Simulation summary

## As2Se3 (arsenic triselenide) (C2/m, monoclinic), isolated sheet, 3-layer
PBE+D3(BJ) results
conduction band minimum below the vacuum level: 4.43 eV

## akimotoite (MgSiO3) (R-3), (0001) surface, 9.1 Å film
TPSS results
ionization potential: 5.11 eV

## Al2PAs (R3m, rhombohedral), neutral As_i defect, 28-atom supercell
PBEsol results
largest displacement magnitude among host-lattice atoms: 1.079 angstrom

## ScSnGeSbSe3S2 (P3m1, trigonal)
HSE06 results
calculated electronic band gap: 1.11 eV

## tetragonal copper cadmium germanium selenide(100) surface, 5.7 Å thick layer
PBE results
ionization potential: 5.05 eV

## CaMgSnPBr3 (Pmmm, orthorhombic)
MACE-MPA-0 (machine-learned potential) results
cell volume per atom: 28.4 Å3/atom

## trigonal Te (P3121), (0001) surface, 6.0 Å film
PBE results
ionization potential: 5.57 eV
experiment: Te (P3121): ionisation energy = 4.9 eV (sum of gap and electron affinity)

## Bi4SeTe5 (P2/m, monoclinic), isolated sheet, 1L nanosheet
PBE+D3(BJ) results
remark: doubtful
energy of cleavage: 0.40 J/m²

## AgGaNBr (R3m, rhombohedral)
PBEsol results
heat of formation: -0.21 eV/atom

## TiGeSi(010) surface (Fdd2, orthorhombic), 10.8 Å thick layer
rev-vdW-DF2 results
near-Fermi-level density of states (DOS, window half-width ≈ 0.2 eV): 0.665 states/eV per atom

## Hf3CN2 (Immm, orthorhombic)
PBE results
ρ: 13.31 g/cm^3
average nearest-neighbor distance: 2.276 angstrom
lattice constant a: 3.237 angstrom
lattice parameter b: 4.567 angstrom
lattice constant c: 9.713 angstrom
mean bond length at the N site for 6-fold coordination: 2.294 angstrom

## beta-germanium nitride(0001) surface, 6.2 Å thick layer
PBE results
remark: doubtful: it includes the strain energy of another functional's geometry
surface formation energy: 1.84 J/m²

## GaAl3 (C2/m), (010) surface, 11.7 Å film
PBE results
calculated electronic band gap: 0.00 eV

## ZrTiAs2 (P-6m2), Si substituting for As (next to 6 Zr), 1 in 16
PBEsol results
lattice constant a: 3.693 angstrom
lattice constant c: 12.40 angstrom
mean distance between the dopant and its 6 nearest neighbours: 2.730 angstrom
relative change in mean atomic volume: -0.002 %

## AlN (aluminum nitride) (Fm-3m, cubic), (001) facet, 10.1 Å thick layer
PBE results
ionization potential: 4.76 eV
experiment: AlN (P63mc): ionisation energy = 9.5 eV (air-exposed epitaxial film, unchanged after sputter and anneal, synchrotron ARUPS)

## Pb2TeS (R-3m), (11-20) surface, 4.4 Å film
r²SCAN results
conduction band minimum below the vacuum level: 3.19 eV

## Ca3P2O8 (R-3m, rhombohedral), Si_P defect, 25% Si doping
PBEsol results
lattice constant a: 5.272 angstrom
lattice constant c: 18.61 angstrom
mean distance between the dopant and its 4 nearest neighbours: 1.631 angstrom
relative change in mean atomic volume: 1.488 %

## BiPO4 (Cmcm)
PBEsol results
cell volume per atom: 13.3 Å3/atom
experiment: BiPO4 (P21/m): volume = 13.44 Å³/atom (diffraction)

## HfMo2Si6(001) surface (C222, orthorhombic), 6.5 Å thick layer
optB88-vdW results
near-Fermi-level density of states (DOS, window half-width ≈ 0.2 eV): 0.536 states/eV per atom

## ZrTiSi2(010) surface (Pmc21, orthorhombic), 5.1 Å thick layer
PW91 results
near-Fermi-level density of states (DOS, window half-width ≈ 0.2 eV): 1.174 states/eV per atom

## RbAsF6 (rubidium hexafluoroarsenate) (R-3, rhombohedral)
PBE results
cell volume per atom: 16.7 Å3/atom

## HfTaSi2 (R-3m)
PBE results
remark: doubtful: it includes the strain energy of another functional's geometry
heat of formation: -0.31 eV/atom

## TaWMo(100) surface (Fmm2, orthorhombic), 7.9 Å thick layer
PBEsol results
near-Fermi-level density of states (DOS, window half-width ≈ 0.2 eV): 0.979 states/eV per atom

## RuCoNiCu(100) surface (I-4m2, tetragonal), 3.6 Å thick layer
PBE results
ionization potential: 4.79 eV

## Ga3AlAs4 (Pm, monoclinic)
PBEsol results
heat of formation: -0.33 eV/atom

## Sr3ZrTiRuO9 (P3m1), La substituting for Sr (site 2 of 3), 11.1% La
PBEsol results
near-Fermi-level density of states (DOS, window half-width ≈ 0.4 eV): 0.218 states/eV per atom
near-EF spin polarization: -60.15 %
net μ_spin per cell: 5 μB
largest local magnetic moment (spin contribution): 0.894 μB

## Au2O3 (gold(III) oxide) (Fdd2, orthorhombic), F_O defect (2-fold site), site fraction 1/18
PBEsol results
remark: doubtful
substitutional energy: -0.49 eV

## LaYO3 (lanthanum yttrium oxide) (P21/m, monoclinic), neutral V_O defect (next to 3 La and 1 Y), 30-atom cell, μi = μi(pure element)
PBE results
remark: doubtful: it includes the strain energy of another functional's geometry
formation enthalpy: 6.48 eV

## Ca3ZnCu2O6 (P2/m, monoclinic)
PBE results
near-Fermi-level density of states (DOS, window half-width ≈ 0.4 eV): 0.146 states/eV per atom

## spinel ZnCr2Se4, neutral V_Cr defect, 28-atom cell, μi = μi(pure element)
PBE results
formation enthalpy: 2.87 eV

## ScGaAl2N4 (Pm, monoclinic), O_N defect (next to 1 Al, 2 Ga and 1 Sc), biaxial ε∥ = +1.6% in (001) ∥ {10-10}_hex of the parent lattice, 25% O-doped
r²SCAN results
net μ_spin per cell: 0.932 μB
largest local magnetic moment (spin contribution): 0.163 μB

## Mg5S4Te(11-20) surface (R-3m, rhombohedral), 3.8 Å thick layer
RPBE results
remark: doubtful: it includes the strain energy of another functional's geometry
surface formation energy: 0.41 J/m²